crystal	space group	system	observed	method	remark	result
AcF48In8Sc7	R-3, rhombohedral	-	-	PBEsol	-	energy of formation -3.23 eV per atom
Nb3O8Tl	C2/m, monoclinic	-	-	r2SCAN+rVV10	-	energy of formation -2.69 eV per atom
CuMn2O4	I4_1/amd, tetragonal	(110) facet	-	r²SCAN	on (110), next to Mn and O	barrier to splitting gaseous H2 in r2SCAN 0.8 eV; transition-state energy for splitting H2 in r2SCAN 0.80 eV
Cl2P3Zn	P2, monoclinic	-	-	r²SCAN	-	energy of formation -0.66 eV per atom
NaNi2CoO4	Cmmm	-	-	r2SCAN+U+rVV10	-	bulk modulus 195 GPa
Ir23La6Nd4	C2/m, monoclinic	-	-	r²SCAN	-	shear modulus 65 GPa; Young's modulus 176 GPa
Ge2MgRh2	P-3m1, trigonal	-	-	HSE06	-	net moment 0.00 μB per atom
B2O6Zn3	P-1, triclinic	-	-	r2SCAN+rVV10	-	density 4.28 g/cm³; energy above competing phases 33 meV/atom; cohesive energy 5.23 eV/atom
GaNbO2	P-6m2, hexagonal	-	-	r²SCAN	-	bulk modulus 145 GPa
CaIn2Se4	Fddd, orthorhombic	-	-	HSE06+D3	-	computed band gap 2.55 eV
TiSi2(BH4)4F8	F-43m	-	-	r2SCAN+rVV10	-	computed band gap 4.38 eV
BaCaIn2Pd3PtTl2	Pm, monoclinic	(11-2) facet	-	PBEsol	-	surface energy 0.73 J/m²
C27Ta26	Fm-3m, cubic	-	-	r²SCAN	-	bulk modulus 325 GPa
AlHfScZr	Pmmm, orthorhombic	-	-	r²SCAN	-	density 6.87 g/cm³; energy above competing phases 64 meV/atom; cohesive energy 5.17 eV/atom; states at Fermi level 0.89 per eV per atom
In11O26Rb12Sc3	R3, rhombohedral	-	-	HSE06	-	computed band gap 2.77 eV
NaBiW2O8	I-4	-	NaBiW2O8 (alloy, I41/a): band gap 3.47 eV (optical absorption)	HSE06	-	computed least direct gap 4.74 eV; computed band gap with spin-orbit coupling 3.64 eV